Simulation summary

HSE12 predicts that rhombohedral Ti₂NP (R3m, no. 160) (keeping the Ti₂NAs lattice) has a calculated band gap of 0.00 eV.

r2SCAN gives Ba2Sn3O8 (C2/m) (+1.5% biaxial strain in the (001) plane, other dimensions held) an E_strain of 4.869 meV/atom and an average in-plane stress (tensile positive) of 3.101 GPa.

SevenNet-0 (machine-learned potential) predicts that triclinic scandium aluminum gallium oxide (Sc₄Al₃GaO₁₂) (P1̄, no. 2) has a formation energy of -3.13 eV per atom.

PET-OMat-S (machine-learned potential) predicts that corundum vanadium trioxide (R3̄c, no. 167) (+1% biaxial strain parallel to (112̄0)) (remark: doubtful: it relaxed to a cell whose proportions differ from the given one's by over 8%) has a lowest optical phonon frequency at Γ (imaginary shown as negative) of 205.4 1/cm.

r2SCAN gives CsK3H4 (I4/mmm) (+2.4% biaxial strain in the (001) plane) an E_strain of 2.660 meV/atom and an average in-plane stress (tensile positive) of 0.655 GPa.

PBEsol predicts that HfZr2TiN4 (Pmmm) has a K0 of 273 GPa.

MACE-MPA-0+D3(BJ) (machine-learned potential) predicts that Pb2GaNbO6 (I4/m) has a formation energy of -2.02 eV per atom.

SCAN predicts that orthorhombic In₃AlN₃Sb (Pmm2, no. 25) (remark: doubtful: it includes the strain energy of another functional's geometry) has a formation energy of -0.05 eV per atom.

WC predicts that trigonal K₃ClBr₂ (P3̄m1, no. 164) has a calculated minimum direct band gap of 4.383 eV.

PBEsol predicts that orthorhombic Re-Fe-Sn compound Re₂FeSn₃ (Cmmm, no. 65) has a crystallographic density Dx of 11.28 g/cc, an avg. NN distance rNN of 2.689 angstrom, a lattice constant a of 5.338 angstrom, a b-axis lattice constant of 9.511 angstrom, a c-axis length of 4.550 angstrom and a ⟨d⟩ from the Re site to its 10 NNs of 2.735 angstrom.

r2SCAN predicts that hexagonal molybdenum gallium boride (MoGaB₄) (P6/mmm, no. 191) has a calculated band gap of 0.00 eV.

BEEF-vdW predicts that orthorhombic FeB (iron monoboride) (Cmcm, no. 63) has a N(E) within ~0.2 eV of EF of 0.718 states/eV per atom, a mean magnitude of the group velocity on the Fermi surface of 3.000 10⁵ m/s, a spin polarization near the Fermi level of -45.85 % and a maximum site-projected spin moment of 1.608 μB. Measurements on FeB (Pnma) find an ordered moment of 1.1 μB (for Fe, 4 K, magnetisation).